First-principles data

Compound & Symmetry & Functional & Remark & Result & expt. \\
\hline
NaCl-type cesium hydride & - & rev-vdW-DF2 & - & atomic volume 31 Å^3/atom & volume 32.40 Å³/atom (diffraction) \\
barite (barium sulfate) & - & B3LYP & - & c$_{33}$ 96.6 GPa; c$_{44}$ 0.8 GPa; c$_{66}$ 17.3 GPa & - \\
BiMn2O5 & Pbam & AM05 & - & atomic volume 11 Å^3/atom & volume 11.59 Å³/atom (diffraction) \\
LiNb3O8 & P21/c & DFT-LDA & - & total (electronic + ionic) dielectric constant 34 & static permittivity 34 (ceramic, at microwave frequency) \\
thallium tetrathiophosphate & No. 62 & revPBE & it relaxed far from the starting structure & lattice parameter along the a axis 9.539 Å; unit-cell parameter b 12.149 Å; length of lattice vector c 9.527 Å & a = 8.733, b = 10.849, c = 8.959 Å (diffraction, on the paper's own axes) \\
scheelite-type lead molybdate & - & r²SCAN & - & total (electronic + ionic) dielectric constant 28 & static permittivity 40.6 (tetragonal, along c) \\
MgZn2-type HfAl$_2$ & - & rev-vdW-DF2 & - & atomic volume 17 Å^3/atom & - \\
perovskite gadolinium manganite & - & DFT-LDA & - & site-resolved spin magnetic moment of Gd 6.73 Bohr magnetons; site-resolved spin magnetic moment of Mn 2.60 Bohr magnetons & - \\
α-As2Te3 & C2/m & AM05 & - & computed band gap 0.4 eV & band gap 0.43 eV \\
bismuthinite (Bi2S3) & Pnma & r2SCAN+D4 & without LO-TO splitting & ω$_{max}$(Γ) 306 1/cm & - \\
neodymium tetraboride & No. 127 & r²SCAN & - & lattice parameter along the a axis 7.239 Å; length of lattice vector c 4.120 Å & a = 7.217, c = 4.102 Å (tetragonal) \\
inverse Heusler Fe$_2$CoSi & - & BEEF-vdW & - & formation energy -0.3 eV/atom & - \\